SnMo2Se5 (P1, #1) by r2SCAN+rVV10 => computed lowest direct bandgap 0.73 eV
Mg4(BN2)(CN2)2F (P21/m, #11) by HSE06 => computed lowest direct bandgap 3.89 eV
GaSnSbSe5 (C2/m, #12), NM calculation by r2SCAN+rVV10 => computed lowest direct bandgap 0.65 eV
Cs2Cm2O5 (Fmmm, #69) by r²SCAN => computed lowest direct bandgap 0.59 eV
Sr2Sc2Se5 (P-1, #2) by r²SCAN => computed lowest direct bandgap 1.61 eV
BiSnGeO5 (P1, #1) by r2SCAN+rVV10 => computed lowest direct bandgap 0.55 eV
AgCuFeCrO4 (Pmm2, #25) by r2SCAN+U => computed lowest direct bandgap 1.42 eV
AlSi3C3N (P3m1, #156) by HSE06 => computed lowest direct bandgap 4.58 eV
spinel zinc indate (Fd-3m, #227) by HSE06 => computed lowest direct bandgap 2.97 eV
Th3SbAs3 (R3c) by HSE06 => computed lowest direct bandgap 0.50 eV, computed fundamental gap including spin–orbit effects 0.28 eV
Y3O3TeCl (R3m, #160) by HSE06 => computed lowest direct bandgap 1.61 eV, computed fundamental gap including spin–orbit effects 1.27 eV
VN2O7 (P-1) by r2SCAN+U+rVV10 => computed lowest direct bandgap 1.53 eV
In2Ge3Sb2 (Pc, #7) by HSE06+D3 => computed lowest direct bandgap 0.72 eV, density ρ 5.77 g/cc
Na4NbO5 (C2/c) by HSE06 => computed lowest direct bandgap 1.95 eV
MgSO3·5H2O (P1, #1) by HSE06 => computed lowest direct bandgap 6.77 eV
CsFeMoO5 (P21) by HSE06 => computed lowest direct bandgap 4.25 eV, density ρ 3.29 g/cc, ΔE vs. competing phases 20 meV atom⁻¹
half-Heusler ZrCoAs by HSE06 => computed lowest direct bandgap 2.64 eV
Tl4Os3TaO12 (C2, #5) by HSE06 => computed lowest direct bandgap 0.67 eV
TaNbSi2N6 (Pm, #6) by r²SCAN => computed lowest direct bandgap 1.69 eV
Sn2OS3 (P21/m, #11) by r2SCAN+rVV10 => computed lowest direct bandgap 2.04 eV
CaMgIn2O5 (Pbam) by r²SCAN => computed lowest direct bandgap 2.89 eV
FeGaO3 (gallium ferrite) (P63/mmc, #194) by r2SCAN+U => computed lowest direct bandgap 2.04 eV [expt.: FeGaO3 (rhombohedral, R3c): band gap = 2.26 eV (film, nanostructure, UV-vis absorption)]
Al2O2(CO3) (Pca21, #29) by HSE06+D3 => computed lowest direct bandgap 7.74 eV, density ρ 2.98 g/cc
PdSO4 (palladium sulfate) (C2/c, #15) by HSE06 => computed lowest direct bandgap 3.15 eV, computed fundamental gap including spin–orbit effects 3.15 eV
FeP3N6 (C2, #5) by r2SCAN+rVV10 => computed lowest direct bandgap 1.02 eV
Y2MgAl4TiO12 (Pm, #6) by HSE06 => computed lowest direct bandgap 4.58 eV
Zn2V3O8 (P63mc) by HSE06 => computed lowest direct bandgap 2.41 eV, density ρ 4.97 g/cc, ΔE vs. competing phases 67 meV atom⁻¹
La2Sn2O5 (P21/m, #11) by r2SCAN+rVV10 => computed lowest direct bandgap 2.00 eV
AlMo(BO3)2 (Pnn2, #34) by r2SCAN+U => computed lowest direct bandgap 3.97 eV
Cu2CdSiS4 (I-42m, #121) by HSE06 => computed lowest direct bandgap 2.36 eV [expt.: Cu2CdSiS4 (orthorhombic, Pmn21): band gap = 2.45 eV]
KClO3 (chlorate of potash) (I-42m, #121) by r²SCAN => computed lowest direct bandgap 5.53 eV [expt.: KClO3 (P21/m): band gap = 8.0 eV (reflection and photoemission yield spectra)]
Hf3N4 (hafnium(IV) nitride) (Pnma, #62) by r²SCAN => computed lowest direct bandgap 0.41 eV [expt.: Hf3N4 (I-43d): band gap = 2.05 eV (soft X-ray absorption and emission spectroscopy)]